{"formula": "PbSnTe2", "sg": "R-3m", "case": "(11-20) surface, 6.7 Å film", "xc": "DFT-LDA", "surface formation energy [J/m2]": 0.57}
{"formula": "MoGe₂", "sg": "Pnma", "xc": "PET-OMAD-S (machine-learned potential)", "V/N [Å³/atom]": 15.4, "expt.": "volume 15.65 Å³/atom (diffraction)"}
{"formula": "cubic SrSnO₃", "xc": "PBE0@PBE", "calculated band-gap energy [eV]": 3.84, "expt.": "SrSnO3 (Pnma): band gap 3.93 eV"}
{"formula": "HfTa₂NbN₄", "sg": "P6̄m2", "case": "Hf-site Ti, on 1 of 4 sublattice sites", "xc": "PET-OMAD-S (machine-learned potential)", "energy of substitution [eV]": -0.24}
{"formula": "LiBSe₂(112̄0)", "sg": "P3m1", "case": "7.0 Å slab", "xc": "PET-MAD-S 1.6 (machine-learned potential)", "surface formation energy [J/m2]": -0.21}
{"formula": "ordered GeS₁.₄Se₀.₆", "sg": "P3m1", "case": "S-site Cl (site 6 of 7), with 14.3% chlorine", "xc": "PBE+D3(BJ)", "near-Fermi-level density of states (DOS, window half-width ≈ 0.4 eV) [states/eV per atom]": 0.247}
{"formula": "ordered Cd₀.₅Mg₀.₅S(112̄0)", "sg": "P3m1", "case": "4.1 Å slab", "xc": "PET-OMAD-S (machine-learned potential)", "surface formation energy [J/m2]": 0.43}
{"formula": "wurtzite CdS", "sg": "P6₃mc", "xc": "PBEsol+D3(BJ)", "V/N [Å³/atom]": 24.2, "expt.": "volume 25.12 Å³/atom (diffraction)"}
{"formula": "Bi₂OS₂", "sg": "P4/nmm", "case": "isolated sheet, 2-layer-thick film", "xc": "DFT-LDA", "VBM depth below vacuum [eV]": 5.25}
{"formula": "TiSi(100)", "sg": "Cmmm", "case": "10.9 Å slab", "xc": "DFT (PBEsol)", "average distance from each atom to its closest neighbor [angstrom]": 2.614, "distance between the top and bottom atomic planes of the slab [angstrom]": 9.127, "closest atom–atom distance [angstrom]": 2.593}
{"formula": "Si₃CGe₂(100)", "sg": "I4̄m2", "case": "7.2 Å slab", "xc": "DFT-LDA", "average distance from each atom to its closest neighbor [angstrom]": 2.124, "distance between the top and bottom atomic planes of the slab [angstrom]": 6.282, "closest atom–atom distance [angstrom]": 1.834}
{"formula": "ordered Ge₀.₅Si₀.₅O₂(001)", "sg": "P2₁", "case": "14.3 Å slab", "xc": "PBE0@PBE", "VBM depth below vacuum [eV]": 9.92}